{"formula": "orthorhombic BaSrO₄", "sg": "Cmmm", "xc": "DFT (r2SCAN)", "static k value": 18.5}
{"formula": "permingeatite (Cu₃SbSe₄)", "xc": "hybrid DFT (HSE06)", "formation energy [eV/atom]": -0.28, "observed": "formation enthalpy -178.6 kJ/mol (powder, 298 K, EMF)"}
{"formula": "orthorhombic Rh₄Ni", "sg": "Immm", "xc": "DFT (PBEsol)", "Debye temperature from elastic constants [K]": 495.8}
{"formula": "tetragonal TaTiSi", "sg": "I4/mmm", "case": "constrained to the ZrTiSi lattice", "xc": "DFT (r2SCAN)", "density of states N(E) averaged over approximately EF ± 0.2 eV [states/eV per atom]": 0.642, "ωp (basal plane) [eV]": 4.126, "direction-averaged resistivity scaling figure of merit (ρ0λ) [10⁻¹⁶ Ω m²]": 14.74, "ρ0λ within the basal plane [10⁻¹⁶ Ω m²]": 11.93, "(ρλ)_c [10⁻¹⁶ Ω m²]": 27.90}
{"formula": "orthorhombic molybdenum monocarbide (MoC)", "sg": "Cmcm", "case": "constrained to the MoB lattice", "xc": "hybrid DFT (HSE06)", "density of states N(E) averaged over approximately EF ± 0.2 eV [states/eV per atom]": 0.337, "mean Fermi speed [10⁵ m/s]": 7.021}
{"formula": "plattnerite (lead dioxide)", "case": "uniaxially strained by -0.75% along [100]", "xc": "MACE-MPA-0 (machine-learned potential)", "mean atomic volume [Å³ per atom]": 14.8, "observed": "unstrained PbO2 (P42/mnm): volume 13.88 Å³/atom (diffraction)"}
{"formula": "cubic bismuth monotelluride (BiTe)", "sg": "Fm3̄m", "xc": "DFT (r2SCAN)", "mean atomic volume [Å³ per atom]": 33.9, "observed": "volume 33.85 Å³/atom (diffraction)"}
{"formula": "monoclinic MgHgSe₂", "sg": "Cm", "xc": "DFT (r2SCAN)", "formation energy [eV/atom]": -0.85}